Computed values

Task: estimate the r2SCAN result for Cs2LaBiS4 [P2/m, monoclinic].
Answer: volume 31.8 Å³/atom

Task: estimate the PET-MAD-S 1.6+D3(BJ) (machine-learned potential) result for Mg2Cd4ZnTe7 [R3m].
Answer: volume 33.1 Å³/atom

Task: estimate the PET-OMat-S (machine-learned potential) result for Mo2VRh [P4/mmm].
Answer: volume 14.7 Å³/atom

Task: estimate the PBEsol result for SrNa2SiSSe3 [Cm].
Answer: volume 23.7 Å³/atom

Task: estimate the LDA result for ordered AlP0.25As0.25Sb0.5 [I-42m, tetragonal].
Answer: volume 24.6 Å³/atom

Task: estimate the PBE0 result for Cd2Sn2As2BiSb [C2] (+2.4% uniaxial strain along [100]).
Answer: volume 32.3 Å³/atom

Q: What does TPSS give for ordered Sr0.75Ca0.25Cl2 [Pm-3m, cubic]?
A: The volume is 28.0 Å³/atom.

Task: estimate the GAM result for TaWMoAs3 [R3] (remark: doubtful: it relaxed to a cell whose proportions differ from the given one's by over 8%).
Answer: volume 15.9 Å³/atom

Task: estimate the vdW-DF2 result for HfMo2O8 (hafnium molybdate) [P-3m1, trigonal] (-3.6% (0001) biaxial strain).
Answer: volume 17.1 Å³/atom

Q: What does HSE06 give for Mo4ZnC2P [P-6m2, hexagonal]?
A: The volume is 12.8 Å³/atom.

Task: estimate the r2SCAN result for SrMg2O3 [Immm].
Answer: volume 12.2 Å³/atom

Task: estimate the HSE06 result for NiO (nickel monoxide) [R-3m, rhombohedral].
Answer: volume 9.1 Å³/atom
Measurements on NiO (Fm-3m) find a volume of 9.08 Å³/atom (diffraction).

Q: What does PBEsol give for ordered LiIn0.5Ga0.5S2 [I-4, tetragonal] (P = 8 GPa)?
A: The volume is 18.3 Å³/atom.

Task: estimate the r2SCAN result for LaAgMo2O8 [I-4].
Answer: volume 13.9 Å³/atom

Task: estimate the PBEsol result for Sr2LuBiO6 [C2/m, monoclinic].
Answer: volume 14.4 Å³/atom

Task: estimate the PET-MAD-S 1.6 (machine-learned potential) result for Pb7Se5Te2 [R-3m, rhombohedral].
Answer: volume 31.1 Å³/atom

Q: What does r2SCAN give for Pd2Cd3 [P-3m1, trigonal]?
A: The volume is 19.6 Å³/atom.

Task: estimate the PET-OMat-S (machine-learned potential) result for CaIn2PbI6 [R3].
Answer: volume 46.2 Å³/atom

Task: estimate the r²SCAN+rVV10 result for B2 cobalt monoaluminide [Pm-3m, cubic].
Answer: volume 11.2 Å³/atom

Task: estimate the r²SCAN+rVV10 result for Ti3S2Se3Te [P3m1, trigonal].
Answer: volume 21.9 Å³/atom

Q: What does LDA give for Ti3TaIr2 [Cmmm]?
A: The volume is 14.8 Å³/atom.

Q: What does PBEsol give for ordered Cs0.2Rb0.4K0.4H [C2/m, monoclinic]?
A: The volume is 25.3 Å³/atom.

Q: What does rev-vdW-DF2 give for Hf2S [P63/mmc] (-1.5% biaxial strain in the (0001) plane)?
A: The volume is 18.8 Å³/atom.

Task: estimate the LDA result for Ba2AlNbO6 (barium aluminum niobate) [Fm-3m, cubic] (P = 3 GPa).
Answer: volume 12.1 Å³/atom

Q: What does OFR2 give for Ni4BC [P4/mmm, tetragonal]?
A: The volume is 9.1 Å³/atom.

Q: What does HSE06 give for LuWO4 [Cmmm, orthorhombic]?
A: The volume is 12.5 Å³/atom.

Q: What does WC give for PdSb2 (palladium diantimonide) [Pnnm, orthorhombic] (ε_[010] = -2.4%, uniaxial)?
A: The volume is 23.7 Å³/atom.
In experiments on unstrained PdSb2 (Pa-3), the volume is 22.51 Å³/atom (diffraction).

Q: What does r²SCAN+D3(BJ)-ATM give for ordered HfPtGe0.5Sn0.5 [R3m, rhombohedral]?
A: The volume is 20.1 Å³/atom.

Task: estimate the TM result for W2MoNi [P4/mmm, tetragonal].
Answer: volume 14.5 Å³/atom

Task: estimate the r2SCAN result for ordered Mg0.5Hg0.5S0.25Se0.25Te0.5 [Cmm2, orthorhombic].
Answer: volume 30.1 Å³/atom

Task: estimate the MACE-MPA-0+D3(BJ) (machine-learned potential) result for Ca2SrI6 [P-62m, hexagonal].
Answer: volume 35.3 Å³/atom

Q: What does PET-OMat-S (machine-learned potential) give for BeZnS2 [P-4m2, tetragonal] (-3% (001) biaxial strain)?
A: The volume is 16.6 Å³/atom.